Simulation summary

indium(III) phosphide | revTPSS | aggregate shear modulus 30.3 GPa | polycrystalline Young's modulus E 78.4 GPa | isotropic transverse contraction ratio 0.294 | c11 89.4 GPa | c12 50.3 GPa | c13 50.3 GPa; vs measured: shear modulus = 36.5 GPa (zincblende, isotropic polycrystal average), Young's modulus = 93.8 GPa (zincblende, isotropic polycrystal average), Poisson's ratio = 0.36, C11 = 101.1 GPa (298 K), C12 = 56.1 GPa